Compound, Space group, System, Method, Average volume per atom [A^3/atom], observed
cubic Ba4Pt, "Pm-3m, cubic", +0.75% equibiaxial strain in (001), DFT-r2SCAN, 52.4, -
MoTi2C, Cmcm, -, DFT-r2SCAN, 13.2, -
rhombohedral Ta2Nb2SiC2, "R3m, rhombohedral", +2.4% equibiaxial strain in (0001), PET-OMat-S (machine-learned potential), 14.5, -
cubic Zr6SnPb, "Pm-3, cubic", -, DFT-PBEsol, 21.7, -
tetragonal MnAu4Mg3, "I4/mmm, tetragonal", +2.25% equibiaxial strain in (001), DFT-PBEsol, 16.9, -
PtZrSe3Te, Pm, -0.75% uniaxial strain along [001], rev-vdW-DF2, 23.8, -
tetragonal CrMoO6, "P4/mmm, tetragonal", -, DFT-PBEsol, 12.6, -
β-acetonitrile (C2H3N), -, under 4 GPa pressure, rVV10, 7.9, "C2H3N (Cmc21) at ambient pressure: volume = 10.74 Å³/atom (206 K, diffraction)"
CsCl-type RuSi, "Pm-3m, cubic", -, PET-OMat-S (machine-learned potential), 12.7, -
orthorhombic Pt5Au, "Cmmm, orthorhombic", -, PET-OMat-S (machine-learned potential), 15.9, -
tetragonal Sr2FeIr4Ge3, "P-4m2, tetragonal", +0.75% [110] uniaxial strain, DFT-PBEsol, 18.2, -
monoclinic ordered PtSn0.5Si0.5, "P21/m, monoclinic", -, MACE-MPA-0 (machine-learned potential), 18.3, -